As measured, bulk Ag (Fm-3m) has a band gap of 0 eV (a metal, no gap). Calculations on the 4H hexagonal Ag(10-11) surface (11.4 Å thick layer) with HSE06 yield a theoretical band gap Eg of 0.0 eV.

With rMS-RPBEl, we obtain for Ba5Pt2In [Fmmm] a D(E) averaged from about 0.4 eV below to about 0.4 eV above EF of 0.753 states/eV per atom.

With HSE12s, we obtain for the Cs2O6PdTe(11-20) surface [P-3m1] (12.8 Å thick layer) a theoretical lowest direct bandgap of 3.774 eV.

With r2SCAN+rVV10+SOC, we obtain for the Pb_Te^0 defect (site 4 of 7) in CdPb3Sn3Te7 [P1] (28-atom host supercell, chemical potentials taken from the elemental phases) (remark: doubtful: it includes the strain energy of another functional's geometry) a formation energy of 1.6 eV.

With PBEsol, we obtain for the V_Fe^0 defect (site 4 of 4) in Fe8Sc3Ti [R3m] (36-atom simulation cell) (remark: doubtful) a D(E) averaged from about 0.4 eV below to about 0.4 eV above EF of 0.930 states/eV per atom, a spin polarization near EF of -4.72 %, a total magnetic moment per cell of 27.94 μ_B and a largest on-site spin moment of 1.651 μ_B.

Calculations on GeSe3Sr [C2/m] with PBEsol yield an incompressibility of 32 GPa.

When CdCu2Se4Sn (I-42m) is measured, the band gap is 0.89 eV (tetragonal). Calculations on stannite-type CdCu2Se4Sn with HSE12s (remark: doubtful) yield a theoretical largest eigenvalue gap in the neighborhood of the Fermi level of 0.820 eV.

With PBEsol, we obtain for the LaO4V(001) surface [I4_1/a] (8.9 Å thick layer) a surface energy of 0.7 J/m2.

In experiments on ZnGeAs2 (I-42d), the band gap is 1.16 eV (thermal gap, extrapolated to 0 K, conductivity). With DD-RSH-CAM, we obtain for chalcopyrite ZnGeAs2 [I-42d] a theoretical largest eigenvalue gap in the neighborhood of the Fermi level of 1.083 eV and a theoretical gap between the highest occupied and lowest unoccupied levels of 1.083 eV.

With HSE06, we obtain for the (10-10) surface of GaAl2C [P63/mmc] (13.2 Å film) a vacuum work function of 3.9 eV.

Calculations on a neutral Ga-on-Rh antisite in Rh2Ga5 [P-1] (28-atom cell) with mBEEF yield a D(E) averaged from about 0.4 eV below to about 0.4 eV above EF of 0.275 states/eV per atom.

With r2SCAN+SOC, we obtain for the V_Al^0 defect (next to 8 Al, 2 Cu and 2 Ta) in Al8CuMoTa [Cm] (33-atom host supercell, chemical potentials taken from the elemental phases) (remark: doubtful: it includes the strain energy of another functional's geometry) a formation energy of 1.6 eV.

Calculations on the Ir5Rh4(010) surface [Immm] (8.1 Å thick layer) with N12 yield a vacuum work function of 4.5 eV.

With r2SCAN+rVV10, we obtain for the Mg_In defect in In2MnO8Te [Cmmm] (site fraction 1/4) a total magnetic moment per cell of 5 μ_B and a largest on-site spin moment of 2.563 μ_B.

Calculations on Al3Co3Ta2 [P-4m2] with PBEsol yield a cell volume per atom of 13 Å³/atom.

Calculations on BC3Ru2 [Fmm2] with PBEsol yield an incompressibility of 289 GPa.

With HISS, we obtain for the Sn_Ti defect (next to 3 C and 3 N) in CMo2N3Ti2 [P3m1] (site fraction 1/8) (remark: doubtful: the cells may differ in a second way, such as a distortion that only some of them made, so their differences needn't come from the stated change) a total magnetic moment per cell of 4.003 μ_B.

In experiments on NbS3 (P-1), the band gap is 1.0 eV (photoconduction edge). With DSH, we obtain for NbS3-I [P-1] a theoretical largest eigenvalue gap in the neighborhood of the Fermi level of 1.192 eV and a theoretical gap between the highest occupied and lowest unoccupied levels of 1.192 eV.

Calculations on the N_O defect (site 4 of 4) in Hf2O6PbSr [Amm2] (site fraction 1/18) with GW (G0W0@r2SCAN) yield a theoretical gap between the highest occupied and lowest unoccupied levels of 2.155 eV.

With r2SCAN+rVV10, we obtain for the BeCN2(100) surface [I-4m2] (11.8 Å thick layer) a surface energy of 0.7 J/m2.

With r2SCAN, we obtain for the Ir2Si(001) surface [Pnma] (11.5 Å thick layer) an average nearest-neighbour interatomic distance of 2.412 Å, a film thickness measured between the outermost atomic centers of 10.03 Å and a shortest interatomic distance of 2.349 Å.

Calculations on the Mn_W defect in 2H-S2W (site fraction 1/8) with SCAN0 yield a total magnetic moment per cell of 1 μ_B and a largest on-site spin moment of 3.098 μ_B.

With r2SCAN, we obtain for the (001) surface of Ti2MoGe6 [C222] (6.7 Å film) a D(E) averaged from about 0.2 eV below to about 0.2 eV above EF of 0.854 states/eV per atom.

With HSE06, we obtain for the V_Ge^0 defect (site 5 of 8) in Ge8SSe3Te4 [Pm] (32-atom host supercell, chemical potentials taken from the elemental phases) (remark: doubtful: it includes the strain energy of another functional's geometry) a formation energy of 0.6 eV.

Calculations on AgCuBiO4 [Imma] with HSEsol yield a largest on-site spin moment of 0.722 μ_B.

Calculations on the S_Se defect (site 2 of 4) in 6R-Se2Ta (site fraction 1/16) with r2SCAN-L yield a D(E) averaged from about 0.4 eV below to about 0.4 eV above EF of 0.516 states/eV per atom.

Calculations on the Cr_P^0 defect (6-fold site) in Cr6MgP4 [P-6m2] (33-atom host supercell, chemical potentials taken from the elemental phases) with MACE-MPA-0 (machine-learned potential) yield a formation energy of 2.4 eV.

With PBEsol, we obtain for CaGa6Ni2Pd2 [Amm2] a D(E) averaged from about 0.4 eV below to about 0.4 eV above EF of 0.378 states/eV per atom, a maximum phonon frequency at Γ (simulation cell) of 230.5 1/cm and a mixing energy relative to CaPd4Ga6 and CaNi4Ga6 in the P-6m2 structure of -5.255 meV/atom.

Calculations on the Zn_Ru^0 defect in AlPtRuZn [F-43m] (32-atom simulation cell) with PBEsol yield a D(E) averaged from about 0.4 eV below to about 0.4 eV above EF of 0.260 states/eV per atom.

Calculations on Cd4HgSTe4 [R3m] with r2SCAN yield an a-axis length of 4.547 Å and a c-axis lattice parameter of 55.64 Å.

Calculations on the Fe4GaZn(110) surface [C2/m] (10.5 Å thick layer) with HISS yield a theoretical band gap Eg of 0.0 eV.

With LDA, we obtain for Au2CuIn [I4/mmm] a D(E) averaged from about 0.2 eV below to about 0.2 eV above EF of 0.276 states/eV per atom and an average Fermi velocity of 13.40 10⁵ m/s.